Simulation summary

Task: estimate the optB88-vdW//rev-vdW-DF2 result for the HfSi(201) surface (Pnma) (outer planes as cut: Si/HfSi/Hf/Hf at depths of 0.0/0.6/1.2/1.4 Å, axes: 6.9 × 3.8 × 5.2 Å) (remark: not checked against measurements).
Answer: work function 4.59 eV

Task: estimate the RPBE result for the Cl/Ir(111) adsorption system (θ_Cl = 1/4 ML) (remark: the added element's arrangement is assumed).
Answer: work function 4.98 eV

Q: What does DFT (PBEsol) give for the (320) surface of RuAl (Pm-3m) (unreconstructed, vicinal to (110), lowest-energy edge termination in PBEsol at midway chemical potentials, whose least coordinated atom is Al with 8 neighbours, with 0.5 more Al atoms per period than the crystal and its terraces would have) (remark: not checked against measurements)?
A: The work function is 4.55 eV.

Q: What does RPBE//rev-vdW-DF2 give for the PtSi(201) surface (Pnma) (outer planes as cut: Pt/Si/Pt/Si at depths of 0.0/0.1/0.3/0.6 Å, axes: 5.7 × 3.6 × 6.0 Å) (remark: not checked against measurements)?
A: The work function is 4.94 eV.
In experiments on PtSi (Pnma), the work function is 5.4 eV (approximate mid-value of reported values).

Q: What does r2SCAN meta-GGA give for cleavage through a sheet of In on Au sites in the (111) plane of Au (Fm-3m) (3.39 In per nm² or 1 per 4 primitive cells of the plane, neutral cell, cut between atomic planes 2.38 Å apart, with In on the relaxed surface after cleaving)?
A: The work function (of the face with In) is 4.83 eV.

Q: What does rev-vdW-DF2 give for the Rh2Si(102) surface (Pnma) (outer planes as cut: Si/Si/Si/Rh at depths of 0.0/0.1/0.2/0.4 Å, axes: 5.5 × 3.9 × 7.4 Å) (remark: not checked against measurements)?
A: The work function is 4.90 eV.

Q: What does r2SCAN meta-GGA give for cleavage through a sheet of P on Cu sites in the (111) plane of Cu (Fm-3m) (4.52 P per nm² or 1 per 4 primitive cells of the plane, neutral cell, cut between atomic planes 2.06 Å apart, with P on the relaxed surface after cleaving)?
A: The work function (of the face with P) is 4.62 eV.

Q: What does RPBE//rev-vdW-DF2 give for the Al2Cu(111) surface (I4/mcm) (outer planes as cut: Al2/Al/Cu2/Al at depths of 0.0/0.6/0.8/1.0 Å, axes: 6.0 × 6.0 × 4.9 Å) (remark: not checked against measurements)?
A: The work function is 4.16 eV.

Q: What does optB88-vdW//rev-vdW-DF2 give for the Si2Zr(021) surface (Cmcm) (outer planes as cut: Si/Si/Si/Zr at depths of 0.0/0.9/1.3/2.0 Å, axes: 3.7 × 14.8 × 3.7 Å) (remark: not checked against measurements; the surface reconstructs far from this termination)?
A: The work function is 4.67 eV.
As measured, Si2Zr (Cmcm) has a work function of 3.95 eV.

Task: estimate the RPBE//rev-vdW-DF2 result for the Si2W(112) surface (I4/mmm) (outer planes as cut: Si/W/Si/Si at depths of 0.0/0.7/1.3/2.0 Å, axes: 3.2 × 3.2 × 7.9 Å) (remark: not checked against measurements).
Answer: work function 4.61 eV
Experimentally, Si2W (I4/mmm) has a work function of 4.62 eV.

Q: What does rev-vdW-DF2 give for the AlCu(111) surface (C2/m) (outer planes as cut: Al2/Cu/AlCu/Cu at depths of 0.0/0.8/1.1/1.4 Å, axes: 12.1 × 4.1 × 6.9 Å) (remark: not checked against measurements)?
A: The work function is 4.52 eV.

Q: What does rev-vdW-DF2 give for the Al3Ni2(0001) surface (P-3m1) (outer planes as cut: Al/Ni/Al/Ni at depths of 0.0/1.0/1.7/2.4 Å, axes: 4.0 × 4.0 × 4.9 Å) (remark: not checked against measurements)?
A: The work function is 4.43 eV.

Q: What does rev-vdW-DF2 give for the (100) surface of IrSi (Pnma) (outer planes as cut: Si/Ir2/Si/Si at depths of 0.0/1.0/2.0/2.8 Å, axes: 5.6 × 3.3 × 6.3 Å) (remark: not checked against measurements)?
A: The work function is 5.12 eV.
When IrSi (Pnma) is measured, the work function is 5.08 eV (photoemission in UHV).

Q: What does optB88-vdW//rev-vdW-DF2 give for the (201) surface of TiSi (Pnma) (outer planes as cut: TiSi/Si/Si/TiSi at depths of 0.0/0.6/0.9/1.5 Å, axes: 6.5 × 3.6 × 5.0 Å) (remark: not checked against measurements)?
A: The work function is 4.23 eV.

Q: What does r²SCAN+rVV10 give for 2 ML of pseudomorphic Ti on Ta(110) (remark: the added element's arrangement is assumed)?
A: The work function is 4.11 eV.

Task: estimate the RPBE on rescaled PBEsol geometries result for the NiSi2(112) surface (fluorite structure, unreconstructed, terrace ending in a whole Si-Ni-Si layer, vicinal to (111), third lowest-energy edge termination in PBEsol at midway chemical potentials, whose least coordinated atom is Ni with 4 neighbours, with 1 fewer Si atom per period than the crystal and its terraces would have) (remark: not checked against measurements).
Answer: work function 4.35 eV

Task: estimate the r²SCAN+rVV10//rev-vdW-DF2 result for the RhSi(201) surface (Pnma) (outer planes as cut: Rh/Rh/Si/Si at depths of 0.0/0.2/0.3/1.2 Å, axes: 5.6 × 3.1 × 6.4 Å) (remark: not checked against measurements).
Answer: work function 4.40 eV

Task: estimate the LDA on rescaled PBEsol geometries result for the W(310) surface (Im-3m) (unreconstructed, vicinal to (110)) (remark: not checked against measurements).
Answer: work function 4.37 eV
Measurements on the (310) surface of W (Im-3m) find a work function of 4.6 eV ((310) face, bias-dependent single-photon photoemission onset).

Task: estimate the r²SCAN+rVV10 on rescaled PBEsol geometries result for the Mo(433) surface (Im-3m) (unreconstructed, vicinal to (211)) (remark: not checked against measurements).
Answer: work function 4.03 eV
When Mo (Im-3m) is measured, the work function is 4.6 eV (approximate value).

Q: What does r2SCAN meta-GGA give for the Al(111) surface (Fm-3m) (16.1 Å slab, relaxed in the 1×1 cell, cut between atomic planes 2.30 Å apart)?
A: The work function is 4.08 eV.
Measurements on it find a work function of 4.25 eV (single crystal, (111) face, clean surface).

Task: estimate the r²SCAN+rVV10//rev-vdW-DF2 result for the (100) surface of MoSi2 (I4/mmm) (axes: 3.2 × 3.2 × 7.9 Å) (remark: not checked against measurements).
Answer: work function 4.90 eV
Measurements on MoSi2 (I4/mmm) find a work function of 4.73 eV.

Task: estimate the r2SCAN meta-GGA result for the Si2Ti(010) surface (Fddd) (C54 structure, axes b < a < c, 16.7 Å slab, relaxed in the 1×1 cell, cut between atomic planes 1.20 Å apart, with Ti and Si outermost on both sides).
Answer: work function 3.79 eV
Experiment gives Si2Ti (Fddd) a work function of 4.1 eV.

Task: estimate the r²SCAN+rVV10 on rescaled PBEsol geometries result for the (335) surface of Rh (Fm-3m) (unreconstructed, vicinal to (111)) (remark: not checked against measurements).
Answer: work function 4.99 eV
Experiment gives Rh (fcc, Fm-3m) a work function of 4.8 eV (photoelectric).

Q: What does r²SCAN+rVV10 give for bare TiN(100)?
A: The work function is 2.78 eV.